Q: What does AFQMC give for Be2CuGaSe4 in I-42m, No. 121?
A: The cohesion energy is 3.791 eV/atom.

Task: estimate the r²SCAN result for Pt2Ag3Au3 in Fmmm, No. 69.
Answer: theoretical density 16.17 g/cm^3, avg. NN distance rNN 2.845 Å, lattice parameter a 7.984 Å, length of lattice vector b 8.112 Å, lattice parameter c 8.276 Å and average distance between Ag and its 12 nearest neighbours 2.872 Å

Task: estimate the MACE-MPA-0 (machine-learned potential) result for hexagonal FeGe in P6/mmm (remark: without LO-TO splitting).
Answer: highest-frequency Γ mode without LO–TO splitting 324 cm^-1
When FeGe (cubic B20, P213) is measured, the highest zone-centre phonon is 290 cm⁻¹ (single crystal, far-infrared reflectivity).

Q: What does GGA-PBEsol give for Sc2Pd3In2 in R-3m, No. 166?
A: The elastic modulus C33 is 203.9 GPa, the elastic modulus C44 is 26.77 GPa, the Voigt-Reuss-Hill Poisson ratio ν_VRH is 0.337, the polycrystalline longitudinal sound velocity is 4.471 km/s, the speed of sound (shear waves, polycrystal) is 2.215 km/s and the Debye temperature from elastic constants is 278.7 K.

Task: estimate the GGA-PBEsol result for MgCdHgZnS4 in Pm.
Answer: computed Eg^dir 1.164 eV

Task: estimate the GGA-PBEsol result for HfZr3C4 in I4/mmm, No. 139.
Answer: volume per atom 12.6 Å^3/atom

Task: estimate the SevenNet-l3i5 (machine-learned potential) result for SrZrO2Te in P4mm, No. 99 (remark: without LO-TO splitting).
Answer: highest-frequency Γ mode without LO–TO splitting 391 cm^-1

Q: What does r²SCAN give for MgLu3Y2 in P4/mmm, No. 123?
A: The D(E) averaged from about 0.2 eV below to about 0.2 eV above EF is 1.365 states/eV per atom.

Q: What does HSE give for Pt4GaSn in P4/mmm, No. 123?
A: The volume per atom is 17.8 Å^3/atom.

Task: estimate the r²SCAN result for Ca2Co3Au in R-3m (-2% biaxial strain in the (10-10) plane).
Answer: computed band gap Eg 0.00 eV

Task: estimate the PET-MAD-S 1.6 (machine-learned potential) result for CdZnSi2As4 in I-4, No. 82 (+1% (100) biaxial strain) (remark: without LO-TO splitting).
Answer: highest-frequency Γ mode without LO–TO splitting 380 cm^-1

Q: What does r2SCAN+rVV10 give for AgMnInTe3 in P1?
A: The largest single-site spin moment (m_max) is 4.460 μ_B.

Task: estimate the HSE12s result for GeSiC2 in R3m, No. 160.
Answer: computed Eg^dir 2.910 eV

Task: estimate the GGA-PBEsol result for Na2HgSnSe4 in I-4, No. 82.
Answer: electron effective mass m* 0.19 m_e

Q: What does GGA-PBEsol give for RhPtSi in F-43m, No. 216?
A: The enthalpy of formation is -0.83 eV/atom.

Task: estimate the r²SCAN result for V2Ni in Fmmm.
Answer: length of lattice vector b 3.840 Å, lattice parameter c 11.71 Å, theoretical density 7.327 g/cm^3, avg. NN distance rNN 2.489 Å, distance from vanadium to the closest atom in its first coordination shell 2.489 Å and longest V–neighbour distance in the first coordination sphere 2.826 Å

Task: estimate the HSE result for In4NP2As in Cm, No. 8.
Answer: volume per atom 23.4 Å^3/atom

Q: What does HSE give for CoNiRu4 in P4/mmm, No. 123?
A: The minimum optical phonon frequency ω_min at the Γ point (imaginary modes negative) is 98.41 cm^-1.

Task: estimate the BEEF-vdW result for KAuSe2 in P4/mbm, No. 127 ((100)-plane biaxial strain: -3%, cell clamped out of plane).
Answer: E_strained − E_unstrained 11.74 meV atom⁻¹ and mean biaxial stress (tension positive) -2.208 GPa

Task: estimate the r2SCAN+rVV10 result for HfTaPtSe6 in P3m1, No. 156.
Answer: enthalpy of formation -0.94 eV/atom

Q: What does GGA-PBEsol give for GaB2P3 in P3m1 (+0.8% biaxial strain in the (0001) plane) (remark: doubtful: the gap is so narrow that the bands may be crossed or inverted)?
A: The computed band gap Eg is 0.02 eV.

Q: What does HSE give for Zr2VGa3 in R-3m, No. 166?
A: The computed band gap Eg is 0.00 eV.

Task: estimate the HSE result for Hf2ZrRuN4 in P4mm, No. 99.
Answer: volume per atom 11.3 Å^3/atom

Q: What does r²SCAN give for BeZnS2 in P3m1 (-3% uniaxial strain along [1-100], other dimensions held)?
A: The E_strained − E_unstrained is 7.538 meV atom⁻¹ and the uniaxial stress σ (positive in tension) is -4.606 GPa.

Q: What does r²SCAN give for tetragonal LiYO2?
A: The volume per atom is 12.8 Å^3/atom.
In experiments on LiYO2 (P21/c), the volume is 12.87 Å³/atom (diffraction).

Q: What does DFT-LDA give for antiferroelectric potassium cyanide (+6.75% shear, axes [001] and [100])?
A: The one-third of the trace of the high-frequency dielectric tensor is 2.113 and the zero-frequency electronic refractive index (directional average) is 1.454.
As measured, unstrained KCN (Fm-3m) has a refractive index of 1.41 (single crystal, at 589 nm, 298 K).

Q: What does GGA-PBEsol give for LiC2HO2 in P-1, No. 2 (+3% uniaxial deformation along [100], cell otherwise fixed)?
A: The computed Eg^dir is 3.277 eV.

Task: estimate the PET-OMAD-S (machine-learned potential) result for W2TaNbC4 in Pmmm.
Answer: minimum optical phonon frequency ω_min at the Γ point (imaginary modes negative) -88.31 cm^-1

Q: What does DFT-LDA give for CaAg2In in Fm-3m (on the lattice of YAg2In) (remark: doubtful)?
A: The average electron speed at the Fermi level is 7.930 10⁵ m/s.

Task: estimate the r²SCAN result for SrZn3Si in I4mm, No. 107.
Answer: enthalpy of formation -0.34 eV/atom

Task: estimate the r2SCAN+rVV10 result for Au6Ag in P4/mmm.
Answer: D(E) averaged from about 0.2 eV below to about 0.2 eV above EF 0.228 states/eV per atom

Q: What does PET-OMat-S (machine-learned potential) give for Ta2NbCN2 in Pm, No. 6 (+4.5% shear, axes [100] and [010])?
A: The E_strained − E_unstrained is 11.31 meV atom⁻¹ and the shear stress σs is 6.817 GPa.